{"formula": "α-BaZn2As2", "sg": "Pnma", "observed": "a = 10.01, b = 4.246, c = 10.91 Å (diffraction, on the paper's own axes)", "xc": "r²SCAN-L", "lattice parameter a [Å]": 10.071, "lattice parameter b [Å]": 4.267, "cell length c [Å]": 10.911}
{"formula": "KZn4(BO3)3", "sg": "P2/c", "xc": "RPBE", "formation energy per atom [eV atom⁻¹]": -1.84}
{"formula": "Cs1 Lu7 S11", "sg": "#64", "xc": "optB86b-vdW", "formation energy per atom [eV atom⁻¹]": -2.10}
{"formula": "D022 titanium trialuminide", "xc": "GGA-PBEsol", "mean atomic volume [Å³ per atom]": 15.6}
{"formula": "cadmium thioindate", "sg": "#227", "case": "r2SCAN-D4 optimized structure", "observed": "refractive index = 2.55", "xc": "r²SCAN", "remark": "of the electrons alone, at long wavelengths", "refractive index": 2.52, "Δn": 0.000}
{"formula": "B2 TiCo", "sg": "Pm-3m", "observed": "formation enthalpy = -82.6 kJ/mol (298 K, direct synthesis calorimetry)", "xc": "MACE-MPA-0 (a learned potential that was trained on PBE), at its own relaxed structure and not DFT's", "formation energy per atom [eV atom⁻¹]": -0.39}
{"formula": "Se5 Sn1 Sr2", "sg": "#18", "xc": "r²SCAN, corrected for spin-orbit coupling", "formation energy per atom [eV atom⁻¹]": -1.37}
{"formula": "K3B6O10Cl", "sg": "R3m", "observed": "volume = 12.99 Å³/atom (296 K, diffraction)", "xc": "r²SCAN0", "mean atomic volume [Å³ per atom]": 12.8}
{"formula": "Gd1 Rh2 Si2", "sg": "#139", "xc": "rVV10", "longitudinal wave velocity vl [km/s]": 5.63, "shear sound velocity [km/s]": 3.23, "ΘD [K]": 414}
{"formula": "chalcopyrite ZnSnAs2", "sg": "I-42d", "observed": "transverse speed of sound = 2.49 km/s, Debye temperature = 271 K (chalcopyrite)", "xc": "optB86b-vdW", "longitudinal wave velocity vl [km/s]": 4.26, "shear sound velocity [km/s]": 2.39, "ΘD [K]": 266}
{"formula": "Ba4 Cl2 Ge3 S9", "sg": "#173", "xc": "optB86b-vdW", "formation energy per atom [eV atom⁻¹]": -1.50}
{"formula": "tetragonal dimolybdenum nitride", "observed": "Mo2N (phase not stated): bulk modulus = 301 GPa", "xc": "rev-vdW-DF2", "bulk modulus K [GPa]": 310}
{"formula": "Al1 C3 Ta4", "sg": "#194", "observed": "shear modulus = 132 GPa, Young's modulus = 324 GPa, Poisson's ratio = 0.23 (β)", "xc": "PBE+D3", "isotropic modulus of rigidity [GPa]": 160, "isotropic modulus of elasticity E [GPa]": 396, "polycrystalline Poisson's ratio ν": 0.238, "elastic stiffness c11 [GPa]": 480, "elastic stiffness c12 [GPa]": 136, "elastic stiffness c13 [GPa]": 149}
{"formula": "B2 ZrRu", "sg": "Pm-3m", "observed": "a = 3.25 Å (diffraction)", "xc": "LDA", "lattice parameter a [Å]": 3.208}
{"formula": "K2Mn(SO4)2·2H2O", "sg": "#2", "observed": "K2Mn(SO4)2(H2O)2 (phase not stated): formation enthalpy = -743.7 kcal/mol, or -1.697 eV/atom (298 K)", "xc": "vdW-DF2", "formation energy per atom [eV atom⁻¹]": -1.50}
{"formula": "Ba2 O18 Te3 V4", "sg": "#15", "xc": "LAK", "calculated direct gap Eg^dir [eV]": 3.36}
{"formula": "Cu3 Li1 S4 Ti1", "sg": "#215", "xc": "revPBE+D3", "mean atomic volume [Å³ per atom]": 17.0}
{"formula": "ZrPt", "sg": "Cmcm", "observed": "formation enthalpy = -190 kJ/mol, or -0.99 eV/atom", "xc": "HSE06, corrected for spin-orbit coupling", "formation energy per atom [eV atom⁻¹]": -1.25}
{"formula": "gold trichloride", "sg": "#14", "observed": "formation enthalpy = -117.6 kJ/mol (298.15 K)", "xc": "rev-vdW-DF2", "formation energy per atom [eV atom⁻¹]": -0.40}
{"formula": "InBr3", "sg": "C2/m", "xc": "LDA", "calculated energy gap [eV]": 2.31}
{"formula": "NaNO2", "sg": "Imm2", "observed": "bulk modulus = 21.9 GPa (single crystal, X-ray diffraction in a diamond anvil cell)", "xc": "r²SCAN, Reuss's bound, as under hydrostatic pressure", "bulk modulus K [GPa]": 29}
{"formula": "zirconium trisulphide", "sg": "#11", "observed": "highest zone-centre phonon = 530 cm⁻¹ (298 K, Ag mode, Raman)", "xc": "r²SCAN+rVV10", "remark": "without LO-TO splitting", "top zone-centre optical mode [cm-1]": 537}
{"formula": "Co3 S2 Sn2", "sg": "#166", "xc": "OFR2", "longitudinal wave velocity vl [km/s]": 5.24, "shear sound velocity [km/s]": 2.92, "ΘD [K]": 390}
{"formula": "Fe1 La4 S10 Sb2", "sg": "#57", "observed": "a = 15.066, b = 7.59, c = 13.341 Å (293 K, diffraction, on the paper's own axes)", "xc": "r²SCAN", "lattice parameter a [Å]": 15.109, "lattice parameter b [Å]": 7.679, "cell length c [Å]": 13.352}